DFT results

At the DFT-PBEsol level, Hg4Zn2S3Se3 (P3m1) (-0.75% biaxial strain in the (0001) plane) (remark: without LO-TO splitting) shows a highest zone-center phonon frequency of 317 cm⁻¹.

According to DFT-HSE06, ordered Al0.8Ga0.2N (Immm) (remark: without LO-TO splitting) has a highest zone-center phonon frequency of 810 cm⁻¹.

According to HISS, Al3BN2P2 (P3m1) (remark: without LO-TO splitting) has a highest zone-center phonon frequency of 939 cm⁻¹.

According to PET-OMat-S (machine-learned potential), Cd4Co (I4/m) (remark: without LO-TO splitting) has a highest zone-center phonon frequency of 188 cm⁻¹.

According to PET-OMAD-S (machine-learned potential), SrCa4CdTe6 (C2/m) (remark: without LO-TO splitting) has a highest zone-center phonon frequency of 207 cm⁻¹.

According to DFT-r2SCAN, In2Ga5N4As3 (Cm) (remark: without LO-TO splitting) has a highest zone-center phonon frequency of 611 cm⁻¹.

According to MACE-MPA-0 (machine-learned potential), TaGe2 (P6222) (remark: without LO-TO splitting) has a highest zone-center phonon frequency of 238 cm⁻¹.

According to DFT-HSE06, Cd3ZnO4 (P-43m) (-1% biaxial strain in the (110) plane) (remark: without LO-TO splitting) has a highest zone-center phonon frequency of 517 cm⁻¹.

According to DFT-r2SCAN, Ag2Ga2SeSTe2 (C2) (+1% biaxial strain in the (001) plane, other dimensions held) (remark: without LO-TO splitting) has a highest zone-center phonon frequency of 309 cm⁻¹.

At the DFT-HSE06 level, CuAuSn (I4/mmm) (+0.5% biaxial strain in the (001) plane) (remark: without LO-TO splitting) shows a highest zone-center phonon frequency of 172 cm⁻¹.

According to HSE06+D3(BJ), cinnabar-type HgSe (remark: without LO-TO splitting) has a highest zone-center phonon frequency of 226 cm⁻¹. When HgSe (F-43m) is measured, the highest zone-centre phonon is 132 cm⁻¹ (far-infrared reflectivity).

According to DFT-PBEsol, Sn3Si5GeC3 (Cm) (-3% biaxial strain in the (001) plane) (remark: without LO-TO splitting) has a highest zone-center phonon frequency of 725 cm⁻¹.

According to DFT-PBEsol, In2AlP2As (Cm) (remark: without LO-TO splitting) has a highest zone-center phonon frequency of 402 cm⁻¹.

At the DFT-HSE06 level, OsIn3 (P42/mnm) (remark: without LO-TO splitting) shows a highest zone-center phonon frequency of 234 cm⁻¹.

According to rVV10, LiCuHfBr6 (R3) (+2.25% shear strain between [1-100] and [0001]) (remark: without LO-TO splitting) has a highest zone-center phonon frequency of 241 cm⁻¹.

At the MACE-MPA-0 (machine-learned potential) level, La2AgCu (Amm2) (remark: without LO-TO splitting) shows a highest zone-center phonon frequency of 114 cm⁻¹.

At the DFT-HSE06 level, LuGa2AlO6 (R-3) (remark: without LO-TO splitting) shows a highest zone-center phonon frequency of 702 cm⁻¹.

At the rVV10 level, HfTeS4 (C2/m) (remark: without LO-TO splitting) shows a highest zone-center phonon frequency of 310 cm⁻¹.

According to PET-OMat-S (machine-learned potential), NbPt2Ge3 (Pm) (remark: without LO-TO splitting) has a highest zone-center phonon frequency of 278 cm⁻¹.

At the DFT-HSE06 level, BaPdInGa (R3m) (remark: without LO-TO splitting) shows a highest zone-center phonon frequency of 165 cm⁻¹.

At the GAM level, BaPdPt2O6 (Cmmm) (remark: without LO-TO splitting) shows a highest zone-center phonon frequency of 546 cm⁻¹.

According to HISS, Ca3Mg (Pm-3m) (remark: without LO-TO splitting) has a highest zone-center phonon frequency of 187 cm⁻¹.

At the rVV10 level, CrSBr (Pmmn) (remark: without LO-TO splitting) shows a highest zone-center phonon frequency of 341 cm⁻¹. In experiments on it, the highest zone-centre phonon is 367.5 cm⁻¹ (orthorhombic layered, single crystal, Raman scattering).

At the optB88-vdW level, H6O2ICl (R3m) (-3% biaxial strain in the (0001) plane, other dimensions held) (remark: doubtful: it relaxed to a cell whose proportions differ from the given one's by over 8%; without LO-TO splitting) shows a highest zone-center phonon frequency of 2827 cm⁻¹.

At the PET-OMAD-S (machine-learned potential) level, NiCu4 (I4/m) (+2.4% biaxial strain in the (001) plane) (remark: without LO-TO splitting) shows a highest zone-center phonon frequency of 235 cm⁻¹.

At the DFT-PBEsol level, Ga6BAs7 (R3m) (remark: without LO-TO splitting) shows a highest zone-center phonon frequency of 613 cm⁻¹.

At the DFT-r2SCAN level, CdGaAsSe (R3m) (on the lattice of CdGaAsS) (remark: without LO-TO splitting) shows a highest zone-center phonon frequency of 268 cm⁻¹.

At the DFT-PBEsol level, trigonal BaSi2 (remark: without LO-TO splitting) shows a highest zone-center phonon frequency of 416 cm⁻¹. When BaSi2 (orthorhombic, Pnma) is measured, the highest zone-centre phonon is 486 cm⁻¹ (film, Raman microscopy).

According to MACE-MPA-0 (machine-learned potential), CuO (P4_2/mmc) (on the lattice of AgO) (remark: without LO-TO splitting) has a highest zone-center phonon frequency of 312 cm⁻¹. Measurements on unstrained CuO (monoclinic tenorite, C2/c) find a highest zone-centre phonon of 633.5 cm⁻¹ (powder, in situ Raman).

At the DFT-PBEsol level, Mg2CdO3 (P-3m1) (at 2 GPa) (remark: without LO-TO splitting) shows a highest zone-center phonon frequency of 584 cm⁻¹.

According to DFT-PBEsol, Mg4SnS4Te (R3m) (remark: without LO-TO splitting) has a highest zone-center phonon frequency of 347 cm⁻¹.

At the DFT-HSE06 level, MgScIrNi (F-43m) (remark: without LO-TO splitting) shows a highest zone-center phonon frequency of 315 cm⁻¹.